First-principles data

Crystal, Space group, System, Functional, Remark, Result, experimental value
AlCo2Hf, "P4/mmm, No. 123", -, r²SCAN, -, net magnetic moment 0.3 μB/atom, AlCo2Hf (Fm-3m): saturation moment per atom 0.205 μB
Ni2AuAgSn4, P2/m, -, r²SCAN, -, lattice constant a 5.376 Å; lattice constant b 4.101 Å; lattice constant c 7.124 Å; density 9.483 g/cm³; mean distance to the nearest neighbour 2.633 Å; β of the conventional cell 90.03 °, -
HfTiO4, P-421m, +0.5% biaxial strain in the (001) plane, PBEsol, -, "hole mass (harmonic mean over directions) 2.501 m_e; energy relative to the unstrained cell 0.536 meV/atom; mean in-plane stress, positive in tension 1.828 GPa", -
Ba3CaAg4Se2Te2F4, I4mm, +2.4% biaxial strain in the (001) plane, PBEsol, -, volume 22 Å³/atom, -
ramsdellite titanium dioxide, "Pnma, No. 62", "uniaxial [010] strain of +3%, laterally clamped", GFN1-xTB (tight binding), -, "hole mass (harmonic mean over directions) 1.241 m_e; energy relative to the unstrained cell 7.372 meV/atom; uniaxial stress, positive in tension 7.728 GPa", "unstrained TiO2 (anatase, I41/amd): hole mass 0.8 m_e (298 K)"
C18H14O2Se2, "P-1, No. 2", -, rVV10, doubtful, hole mass (harmonic mean over directions) 1.450 m_e, -
Ni7Pt5, "P2, No. 3", -, PBEsol, -, formation energy -0.1 eV/atom, -
CuPtBa2Sb2, "P-6m2, No. 187", under biaxial strain of -3% in the (0001) plane, MACE-MPA-0 (machine-learned potential), -, "energy relative to the unstrained cell 25.30 meV/atom; mean in-plane stress, positive in tension -4.752 GPa", -
CsB3S5, "P1, No. 1", "ε_[100] = -3%, uniaxial", r²SCAN+D3(BJ), -, computed smallest direct gap 2.804 eV, -
AuPtBa4, "C2/m, No. 12", -, HSE06, -, density of states within about 0.2 eV of the Fermi level 0.639 states/eV per atom, -
C7H5Br2NO2, "P-1, No. 2", under an applied pressure of 1 GPa, rVV10, doubtful, mean electron effective mass 5.47 m_e, -
Mg2Hg2S3Te, R3m, -, PBEsol, -, bulk modulus 51 GPa, -
CaSn2Cd3O6, P4mm, -, LDA, -, density of states within about 0.4 eV of the Fermi level 0.128 states/eV per atom, -
CsPbInCl6, P312, -, PBEsol, doubtful, hole mass (harmonic mean over directions) 7.545 m_e, -
Zr3Co2Cu, P4/mmm, -, EAM (force field), -, lowest optical phonon at the zone centre (negative if imaginary) 102.6 cm⁻¹, -
ErTaO4, P2/c, -, SOGGA, -, largest spin moment on one atom 2.877 μB, -
CaRb2Cl2Br2, "I4/mmm, No. 139", -, SevenNet-l3i5 (machine-learned potential), -, formation energy -2.1 eV/atom, -
Y4Sr3O9, "R3, No. 146", -, MACE-MPA-0 (machine-learned potential), -, formation energy -3.3 eV/atom, -
Al3Ni2U, "P6/mmm, No. 191", -, r²SCAN, not the ground state, formation energy -0.5 eV/atom, -
Hg2AgMgTe4, "Ama2, No. 40", -, PBEsol, -, elastic Debye temperature 125.4 K, -
CdBiAsO5, P-1, -, PBEsol, -, volume 14 Å³/atom, -
Al5CoRu5Ti, "I-4m2, No. 119", -, PBEsol, without LO-TO splitting, highest zone-center phonon frequency 368 cm-1, -
Al2In2Cu4S6TeSe, "P1, No. 1", under an applied pressure of 0.5 GPa, r²SCAN, -, volume 21 Å³/atom, -
Pd6In2B, "Fm-3m, No. 225", -, LDA, -, density of states within about 0.2 eV of the Fermi level 0.388 states/eV per atom, -
RhV, "P4/mmm, No. 123", -, MACE-MPA-0 (machine-learned potential), -, elastic constant C44 93.15 GPa; Poisson's ratio (Hill average) 0.318; longitudinal speed of sound in a polycrystal 5.995 km/s; transverse speed of sound in a polycrystal 3.098 km/s; elastic Debye temperature 431.6 K, -
TaCsAs2O8, "C2/m, No. 12", -, PBEsol, -, onset of strong absorption (10 per μm) 4.160 eV; reflectance at 589 nm 10.41 %; refractive index at 589 nm 1.953; extinction coefficient at 589 nm 0.000; refractive index at 193 nm 1.696, -
AlGaCu2O4, "P-3m1, No. 164", -, PBEsol, -, mean electron effective mass 0.54 m_e, -
HoAs2O4Cl, "P4/mmm, No. 123", -, HSE06, -, volume 14 Å³/atom, -
Nb4Ta2Mo, "C2/m, No. 12", -, PET-OMat-S (machine-learned potential), without LO-TO splitting, highest zone-center phonon frequency 203 cm-1, -
Tl2CaSe2O8, "R-3m, No. 166", -, PBEsol, -, formation energy -1.2 eV/atom, -
calcium metaborate (CaB2O4), "Cccm, No. 66", -, PBEsol, -, static dielectric constant 8, -
Sn3Ni3Pd, "Cm, No. 8", -, PET-OMat-S (machine-learned potential), -, formation energy -0.2 eV/atom, -